HfW2TaC4 (C2/m) (on the lattice of TiW2TaC4) was studied in DFT (PBEsol), where its N(E) within ~0.2 eV of EF equals 0.251 states/eV per atom.
Cs2KVCl6 (Fm-3m) was studied in DFT (LDA) (remark: doubtful: the average over energy may be far from the value at the Fermi level itself, and can even change the other way), where its N(E) within ~0.2 eV of EF equals 0.777 states/eV per atom.
Ti2ZnN (P63/mmc, no. 194) was studied in DFT (PBEsol), where its N(E) within ~0.2 eV of EF equals 0.537 states/eV per atom.
MoCr2InB4 (Pmmm, no. 47) was studied in DFT (PBEsol), where its N(E) within ~0.2 eV of EF equals 0.515 states/eV per atom, its Voigt–Reuss–Hill shear modulus equals 108.4 GPa, its VRH-averaged elastic modulus E equals 280.2 GPa, its isotropic Poisson ratio (VRH) equals 0.293, its longitudinal wave speed cL in a polycrystal equals 7.006 km/s and its transverse wave speed cT in a polycrystalline solid equals 3.792 km/s.
CsKAl2Pb2 (P4mm, no. 99) (on the lattice of CsKIn2Pb2) was studied in DFT (PBEsol), where its N(E) within ~0.2 eV of EF equals 0.357 states/eV per atom.
Within optB88-vdW, CsCl-type RhHf is found to have a N(E) within ~0.2 eV of EF of 0.910 states/eV per atom and a mean Fermi speed of 5.558 10⁵ m/s.
MgZr3Ir2NiGa2 (Amm2) was studied in DFT (LDA), where its N(E) within ~0.2 eV of EF equals 0.577 states/eV per atom.
GdNiO2 (P4/mmm) (at 12 GPa) was studied in hybrid DFT (HSE06), where its N(E) within ~0.2 eV of EF equals 0.075 states/eV per atom, its spin polarization near the Fermi level equals 77.82 % and its maximum spin magnetic moment on a single atom equals 6.975 μB.
Within DFT (LDA), NiRu7 (P-6m2, no. 187) (-1% biaxial strain in the (10-10) plane) is found to have a N(E) within ~0.2 eV of EF of 1.105 states/eV per atom.
Within DFT (PBEsol), LaPt4AuGa2 (R-3m) is found to have a N(E) within ~0.2 eV of EF of 0.447 states/eV per atom.
Within r²SCAN+rVV10, TaNbN2 (P-3m1) is found to have a N(E) within ~0.2 eV of EF of 0.260 states/eV per atom and a mean Fermi speed of 4.412 10⁵ m/s.
2H-TaS2 was studied in HSEsol+SOC, where its N(E) within ~0.2 eV of EF equals 0.517 states/eV per atom.
Sc4RuPd2Zn (R-3m, no. 166) was studied in HISS+SOC, where its N(E) within ~0.2 eV of EF equals 0.409 states/eV per atom.
SrMnO3 (R-3c, no. 167) (no spin) was studied in r²SCAN+SOC, where its N(E) within ~0.2 eV of EF equals 1.167 states/eV per atom.
MnCr2Co5 (Cmmm) was studied in PBEsol+SOC, where its N(E) within ~0.2 eV of EF equals 1.160 states/eV per atom.
Within r²SCAN+rVV10, NbMoTi6 (P4/mmm, no. 123) is found to have a N(E) within ~0.2 eV of EF of 1.343 states/eV per atom.
Pt3Ag5 (Cmmm, no. 65) (+6.75% shear strain between [100] and [010]) was studied in DFT (PBEsol), where its N(E) within ~0.2 eV of EF equals 0.471 states/eV per atom, its strain-induced change in total energy equals 14.44 meV atom⁻¹ and its τ equals 4.471 GPa.
YCrRh6 (P4/mmm, no. 123) was studied in DFT (PBEsol), where its N(E) within ~0.2 eV of EF equals 0.865 states/eV per atom, its Voigt–Reuss–Hill shear modulus equals 117.3 GPa, its VRH-averaged elastic modulus E equals 299.3 GPa, its elastic stiffness c11 equals 349.4 GPa, its elastic stiffness c12 equals 174.2 GPa and its elastic stiffness c13 equals 158.4 GPa.
BaCuGa2 (Cmcm) was studied in SOGGA, where its N(E) within ~0.2 eV of EF equals 0.462 states/eV per atom.
Fe3Al (Fm-3m) (-2.4% uniaxial strain along [111]) was studied in DFT (LDA), where its N(E) within ~0.2 eV of EF equals 1.224 states/eV per atom, its mean Fermi speed equals 1.530 10⁵ m/s, its spin polarization near the Fermi level equals 51.65 % and its maximum spin magnetic moment on a single atom equals 2.117 μB. Measurements on unstrained Fe3Al (Fm-3m) find an ordered moment of 2.18 μB (for Fe).
SnZrSe4 (C2/m, no. 12) was studied in rev-vdW-DF2, where its N(E) within ~0.2 eV of EF equals 0.340 states/eV per atom.
Cr3Au5 (Cmmm) was studied in DFT (r2SCAN) (remark: not the ground state), where its N(E) within ~0.2 eV of EF equals 0.458 states/eV per atom, its spin polarization near the Fermi level equals 31.58 % and its maximum spin magnetic moment on a single atom equals 3.928 μB.
Within BEEF-vdW, FeCo2Ga (Fm-3m, no. 225) (at 4.5 GPa) is found to have a N(E) within ~0.2 eV of EF of 0.266 states/eV per atom, a mean Fermi speed of 6.283 10⁵ m/s, a spin polarization near the Fermi level of 58.39 % and a maximum spin magnetic moment on a single atom of 2.759 μB.
HfTaCr2C4 (R-3m, no. 166) was studied in DFT (PBEsol), where its N(E) within ~0.2 eV of EF equals 0.686 states/eV per atom, its spin polarization near the Fermi level equals 46.27 % and its maximum spin magnetic moment on a single atom equals 1.557 μB.